Computed values

Formula, Space group, Case, Theory, Bulk modulus B0 [GPa], observed
Y3O4Cl, #166, -, r2SCAN+rVV10, 75, -
Heusler LiNi2Ge, Fm-3m, -, PBE, 133, -
WReCo2B2, Pmn21, -, r2SCAN, 365, -
BiHf4Te3, #187, -, r2SCAN, 102, -
Rb2ReBr6, #225, -, r2SCAN+rVV10, 18, -
TiOsIrGa, #216, -, r2SCAN, 263, -
Yb3Ga4Al5, #123, -, r2SCAN, 72, -
La3MnAs3O, R3m, -, r2SCAN, 74, -
Sc2Be15Zn2, R-3m, -, PBE, 113, -
Ta6MnNi2, #140, -, r2SCAN, 206, -
IrAu3Zn5, #107, -, r2SCAN, 146, -
Rb2LaNb2O7Cl, #123, -, r2SCAN+rVV10, 65, -
YIrH6, R-3m, -, r2SCAN, 85, -
LuAu3, Pmmn, -, r2SCAN, 124, -
Pd6Ga2Si, #189, -, PBE, 153, -
LaGa2Ge2, #166, no spin, r2SCAN, 65, -
Na6MgCl8, #225, -, r2SCAN, 24, -
KTaN2, #122, -, r2SCAN+rVV10, 62, -
ScCo2, #227, no spin, PBE, 163, -
CrN, #166, -, PBE, 347, "CrN (Pnma): bulk modulus 262 GPa (powder, 295 K, synchrotron XRD in a diamond-anvil cell)"
Y2Se3S, Pc, -, r2SCAN, 76, -
Heusler LuPd2Sn, -, -, PBE, 114, -
Sr2Ag2C12Se3, #1, -, r2SCAN+rVV10, 92, -
Be5Al3B4, #121, -, PBE, 142, -